First-principles data

Q: What does HSE06@PBE give for WMoSe2Te2 [P-6m2, No. 187] (+2.25% uniaxial strain along [1-100])?
A: The calculated smallest direct gap is 1.065 eV.

Q: What does GW (G0W0 from PBE) give for aluminum orthophosphate (AlPO4) [I-4, No. 82] (-2.25% biaxial strain in the (001) plane)?
A: The calculated smallest direct gap is 9.068 eV.

Q: What does DFT-r2SCAN give for WSiGe [P3_212, No. 153] (remark: doubtful: the gap is so narrow that the bands may be crossed or inverted)?
A: The calculated smallest direct gap is 0.601 eV.

Task: estimate the DFT-PBEsol result for TiSO5 [Pnma, No. 62] (-0.8% biaxial strain in the (001) plane).
Answer: calculated smallest direct gap 2.197 eV

Q: What does DFT-PBEsol give for Ca2Ta2O7 [Fd-3m] (+1.5% biaxial strain in the (111) plane)?
A: The calculated smallest direct gap is 2.321 eV.

Task: estimate the HSE06@PBE result for WMoSe4 [Pmma, No. 51] (+1% biaxial strain in the (001) plane).
Answer: calculated smallest direct gap 1.557 eV
In the lab, unstrained WMoSe4 (alloy, P63/mmc) shows a smallest direct gap of 1.6 eV (80 K, reflectance).

Q: What does GW (G0W0 from PBE) give for GaIn3O6 [R3, No. 146]?
A: The calculated smallest direct gap is 2.700 eV.

Q: What does DFT-r2SCAN give for Ga4PAs3 [P-43m, No. 215]?
A: The calculated smallest direct gap is 1.262 eV.
In experiments on Ga4PAs3 (alloy, F-43m), the band gap is 1.72 eV (film, photoluminescence).

Task: estimate the PBEsol+D3(BJ) result for Cd2SSe [P3m1].
Answer: calculated smallest direct gap 0.562 eV

Q: What does DFT (LDA) give for Zn2SeTe [P-4m2]?
A: The calculated smallest direct gap is 0.624 eV.
In experiments on ZnSe0.5Te0.5 (alloy, F-43m), the band gap is 2.12 eV.

Q: What does HSE06@PBE give for a sheet of ZnAl2S4?
A: The calculated smallest direct gap is 2.849 eV.

Q: What does HSE06@PBE give for HfSnGeSi3N8 [Pm, No. 6]?
A: The calculated smallest direct gap is 3.261 eV.

Q: What does DFT-PBE give for a two-dimensional (2D) nanosheet of BiSbS3?
A: The calculated smallest direct gap is 1.263 eV.

Task: estimate the HSE06+D3(BJ) result for CdHgZnSe3 [P3m1, No. 156].
Answer: calculated smallest direct gap 0.780 eV

Task: estimate the HSE06@PBE result for GaAl3O6 [Cm] (+1.5% biaxial strain in the (001) plane).
Answer: calculated smallest direct gap 5.662 eV
Experimentally, GaAl3O6 (alloy, R-3c) has a band gap of 7.88 eV (film, XPS energy-loss onset).

Q: What does DFT-PBE give for zinc-blende InP [F-43m]?
A: The calculated smallest direct gap is 0.684 eV.
In experiments on it, the band gap is 1.35 eV (cubic (-43m)).